Computed values

## cubic LuCu2Li (Fm-3m, #225), in the unit cell of LuCu2In
PBEsol results
remark: without LO-TO splitting
highest phonon wavenumber at q = 0 (without LO–TO splitting): 324 cm-1

## orthorhombic ordered Si2.5Ge0.5C2 (Imm2, #44), biaxially strained by -0.75% in the (001) plane
r2SCAN results
average DOS within approximately ±0.2 eV of the Fermi level: 0.078 states/eV per atom
E_strained − E_unstrained: 1.575 meV per atom
mean biaxial stress (tension positive): -2.661 GPa

## orthorhombic BaPbO2 (Pma2, #28)
rev-vdW-DF2 results
maximum first-shell O–neighbour separation r_max: 2.246 Å

## WNbS2Se2 (P-6m2)
GFN1-xTB (tight binding) results
average DOS within approximately ±0.2 eV of the Fermi level: 0.822 states/eV per atom
single-crystal elastic constant C11: 48.80 GPa
single-crystal elastic constant C12: 90.39 GPa
single-crystal elastic constant C13: 21.67 GPa
single-crystal elastic constant C33: 85.92 GPa
single-crystal elastic constant C44: 7.79 GPa

## rhombohedral Li2CuMn3O8 (R-3m, #166)
LDA results
calculated bandgap energy: 0.00 eV

## 1T-PtSe2 (P-3m1), -1% biaxial strain in the (0001) plane
PBE+D3(BJ) results
unit-cell parameter a: 3.734 Å
unit cell dimension c: 4.890 Å
mass density: 9.928 g/cm³
mean distance to the closest neighbouring atom: 2.518 Å
shortest Se–neighbor distance in the first coordination shell: 2.518 Å
maximum first-shell Se–neighbour separation r_max: 2.518 Å
observed: unstrained PtSe2 (CdI2 type, P-3m1): a = 3.73, c = 5.07 Å (X-ray diffraction); unstrained PtSe2 (P-3m1): density = 9.53 g/cm³

## K4CdP2 (R-3m)
PBE results
electron effective mass: 0.27 m₀

## monoclinic LiCr3O2F6 (P2_1/c, #14)
PBE+U results
largest on-site spin moment: 2.920 μ_B

## SrSn3 (Pm-3m), on the lattice of SrPb3
PBE+D3(BJ) results
remark: doubtful
average DOS within approximately ±0.2 eV of the Fermi level: 0.400 states/eV per atom
average Fermi velocity: 4.683 10⁵ m/s

## HfO2 (Pca21)
PBE results
volume per atom: 11.3 Å^3/atom
observed: HfO2 (P21/c): volume = 11.53 Å³/atom (diffraction)

## orthorhombic VOCl (Pmmn, #59), biaxially strained by +2.25% in the (001) plane
SevenNet-0+D3(BJ) (machine-learned potential) results
E_strained − E_unstrained: 7.449 meV per atom
mean biaxial stress (tension positive): 3.166 GPa

## Bi2Al2As3Cl3, two-dimensional structure
optB86b-vdW results
remark: doubtful
VBM depth below vacuum: 5.43 eV

## post-perovskite MgGeO3 (Cmcm, #63)
SevenNet-l3i5+D3(BJ) (machine-learned potential) results
total energy with respect to the C2/m structure: 9.24 meV per atom

## monoclinic ordered RuGe0.25Si0.75 (Pm, #6)
PET-OMat-S (machine-learned potential) results
formation energy per atom: -0.47 eV atom⁻¹

## tetragonal ordered InAs0.5P0.5 (P-4m2, #115), biaxially strained by -1.2% in the (001) plane
GFN1-xTB (tight binding) results
volume per atom: 27.0 Å^3/atom

## Rb2AgInCl6 double perovskite (Fm-3m)
PBEsol results
electron effective mass: 0.26 m₀

## orthorhombic Pb2Si (Imm2, #44)
r2SCAN results
maximum first-shell Pb–neighbour separation r_max: 2.997 Å

## TiSiO4 (P-3m1)
PBE0 results
calculated bandgap energy: 5.50 eV

## hexagonal ordered CdSe0.5Te0.5 (P-6m2, #187)
rSCAN results
average DOS within approximately ±0.2 eV of the Fermi level: 0.100 states/eV per atom

## orthorhombic Ba2OI2 (Cmmm, #65)
MACE-MPA-0+D3(BJ) (machine-learned potential) results
compression modulus: 19 GPa

## In4GaP5 (Imm2)
PBEsol results
volume per atom: 24.2 Å^3/atom

## Hg2STe (P3m1), +2% uniaxial strain along [0001], other dimensions held
PBE results
E_strained − E_unstrained: 2.770 meV per atom
stress along the uniaxial loading direction (positive for tension): 1.363 GPa

## monoclinic Pb3ZrTi2O9 (Pm, #6)
PBE results
remark: doubtful
hole effective mass (harmonic mean over directions): 0.563 m₀

## tetragonal ordered ZnS0.4Se0.6 (I-4m2, #119), ε_biax = +1.5% in the (100) plane, all other strains zero
Stillinger-Weber (force field) results
E_strained − E_unstrained: 5.433 meV per atom
mean biaxial stress (tension positive): 2.618 GPa

## rhombohedral CdSiO3 (R32, #155), in the unit cell of ZnSiO3
HSE06@PBE results
calculated bandgap energy: 4.48 eV
observed: unstrained CdSiO3 (P21/c): band gap = 5.1 eV (powder, 10 K, synchrotron UV-VUV luminescence excitation edge)

## monoclinic CoNiZn2O4 (C2/m, #12)
PBE+U results
volume per atom: 9.9 Å^3/atom

## cubic Ca2NdIn (Fm-3m, #225)
PBE results
volume per atom: 32.6 Å^3/atom

## orthorhombic AlPb2NbO6 (Pmm2, #25)
PBEsol results
remark: doubtful
electron effective mass: 1.06 m₀

## Ru4GeV (P-6)
PET-OMat-S (machine-learned potential) results
Voigt–Reuss–Hill shear modulus: 63.82 GPa
Young's modulus (Voigt–Reuss–Hill average): 171.8 GPa
single-crystal elastic constant C11: 257.9 GPa
single-crystal elastic constant C12: 170.0 GPa
single-crystal elastic constant C13: 143.1 GPa
single-crystal elastic constant C33: 251.0 GPa

## GdNi5 (P6/mmm), -3% uniaxial strain along [11-20]
LDA+U results
calculated bandgap energy: 0.00 eV

## hexagonal ordered Pd2Ge0.5Si0.5 (P-6m2, #187)
PBEsol results
average DOS within approximately ±0.2 eV of the Fermi level: 0.489 states/eV per atom

## orthorhombic FePt2Ni (Cmmm, #65)
r2SCAN results
remark: doubtful: it includes the strain energy of another functional's geometry
formation energy per atom: -0.23 eV atom⁻¹